{"formula": "PbSiCSn", "sg": "P3m1", "xc": "vdW-DF2", "calculated energy band gap [eV]": 0.00}
{"formula": "Ge2SiN4", "sg": "I-42d", "case": "+2% biaxial strain in the (001) plane", "xc": "DFT (PBEsol)", "electron effective mass [m_e]": 0.30}
{"formula": "ZnSe2", "sg": "P63/mmc", "xc": "DFT-LDA", "volume [Å³ per atom]": 19.3}
{"formula": "Ce2SnSiO8", "sg": "I-4m2", "case": "under biaxial strain of -1% in the (110) plane", "xc": "DFT (PBE)", "volume [Å³ per atom]": 14.2}
{"formula": "YInN2", "sg": "C2/m", "case": "+2% strain applied along the [100] axis", "xc": "TPSS", "calculated minimum vertical band gap [eV]": 0.560}
{"formula": "Mg2Cr3CoO8", "sg": "C2/m", "xc": "PBE+U", "ΔHf [eV/atom]": -2.43}
{"formula": "Cs3RbF4", "sg": "Cmmm", "case": "+0.75% strain applied along the [100] axis", "xc": "DFT-LDA", "calculated energy band gap [eV]": 4.85}
{"formula": "WZ InP", "case": "under biaxial strain of -2% in the (0001) plane", "xc": "PET-OMAD-S+D3(BJ) (machine-learned potential)", "remark": "without LO-TO splitting", "top zone-centre optical mode [1/cm]": 344, "experiment": "unstrained InP (zincblende, F-43m): highest zone-centre phonon 308.2 cm⁻¹ (4.2 K, quoted from earlier work)"}
{"formula": "MnFe4Ni11", "sg": "Cm", "xc": "DFT (PBE)", "net magnetization [μB per atom]": 1.32}
{"formula": "clausthalite (PbSe)", "case": "under biaxial strain of +2% in the (001) plane", "xc": "r2SCAN meta-GGA", "calculated density [g/cm3]": 7.810, "avg. NN distance rNN [Å]": 3.072, "minimum first-shell distance around Pb [Å]": 3.072, "first-shell Pb bond distance (max.) [Å]": 3.147, "strain perpendicular to the (001) plane [%]": -0.407, "experiment": "unstrained PbSe (clausthalite, cubic, Fm-3m): density 8.1 g/cm³ (single crystal)"}
{"formula": "K2Ca2AsBi", "sg": "P4mm", "xc": "GW (G₀W₀@PBE)", "calculated energy band gap [eV]": 1.29}
{"formula": "PbSi2Ge3", "sg": "Cm", "case": "under biaxial strain of +1.5% in the (100) plane", "xc": "MACE-MPA-0 (machine-learned potential)", "volume [Å³ per atom]": 24.9}